ZnAuLaAs2 (space group P3m1) was studied in DFT (r2SCAN), where its mean atomic volume equals 22.8 Å3/atom.
Within rev-vdW-DF2, Sn3MoSe8 (space group P3m1) is found to have a mean atomic volume of 25.0 Å3/atom.
Ca3GeO5 (space group I4/mcm) was studied in DFT (PBEsol), where its mean atomic volume equals 12.7 Å3/atom.
Within revTPSS, Cu5AuP (space group P4/mmm) is found to have a mean atomic volume of 12.9 Å3/atom.
Within DFT (r2SCAN), TiKCs2F6 (space group Fm-3m) is found to have a mean atomic volume of 18.8 Å3/atom. Measurements on TiKCs2F6 (Fm-3m) find a volume of 18.93 Å³/atom (diffraction).
Within DFT (r2SCAN), NbMoAl6 (space group P4/mmm) (-1.5% uniaxial strain along [001]) is found to have a mean atomic volume of 15.2 Å3/atom.
Within r2SCAN+rVV10, Ge8SiC7 (space group P3m1) (at 1 GPa) is found to have a mean atomic volume of 13.4 Å3/atom.
Within PBEsol0, ZnCaSe2 (space group I-42d) is found to have a mean atomic volume of 24.9 Å3/atom.
Within DFT (PBEsol), CuAlCo5 (space group I4mm) is found to have a mean atomic volume of 10.9 Å3/atom.
PbGeSi4N8 (space group I-4) was studied in DFT (r2SCAN), where its mean atomic volume equals 10.9 Å3/atom.
PtTiSe2Te2 (space group P3m1) was studied in rev-vdW-DF2, where its mean atomic volume equals 24.1 Å3/atom.
Within SevenNet-l3i5 (machine-learned potential), In6AgZnAu4Y4Ca2 (space group Imm2) is found to have a mean atomic volume of 23.6 Å3/atom.
Ag2Se3 (space group Immm) was studied in hybrid DFT (HSE06), where its mean atomic volume equals 22.6 Å3/atom.
Within DFT (r2SCAN), Cu4CdCaO6 (space group Pmm2) (+0.5% biaxial strain in the (001) plane) is found to have a mean atomic volume of 12.1 Å3/atom.
Within vdW-DF-cx, KOsOBr4 (space group C2/m) (-2.4% uniaxial strain along [001]) is found to have a mean atomic volume of 24.4 Å3/atom.
Within EAM (force field), Mo4W3 (space group I4/mmm) is found to have a mean atomic volume of 15.8 Å3/atom.
Cu2SiSe3 (space group Cc) was studied in DFT (r2SCAN), where its mean atomic volume equals 20.7 Å3/atom.
C20H16Br2 (space group P-1) (-1.5% biaxial strain in the (001) plane) was studied in r2SCAN+D3(BJ), where its mean atomic volume equals 10.0 Å3/atom. When unstrained C20H16Br2 (P-1) is measured, the volume is 10.60 Å³/atom (133 K, diffraction).
SnZn2PbS4 (space group Pmmm) was studied in DFT (PBEsol), where its mean atomic volume equals 20.4 Å3/atom.
CuAuF6 (space group R-3) was studied in DFT (PBEsol), where its mean atomic volume equals 13.9 Å3/atom.
Within DFT (r2SCAN), AgRbF6 (space group R-3m) is found to have a mean atomic volume of 16.0 Å3/atom.
Within DFT (r2SCAN), chalcopyrite GaCuSe2 (space group I-42d) (-1.6% biaxial strain in the (110) plane) is found to have a mean atomic volume of 21.4 Å3/atom. Experiment gives unstrained GaCuSe2 (I-42d) a volume of 21.76 Å³/atom (293 K, diffraction).
AlCu4Ag2 (space group Imm2) was studied in SOGGA, where its mean atomic volume equals 13.2 Å3/atom.
Within DFT (r2SCAN), CdLiRb2F6 (space group Fm-3m) (-0.5% biaxial strain in the (001) plane) is found to have a mean atomic volume of 14.7 Å3/atom.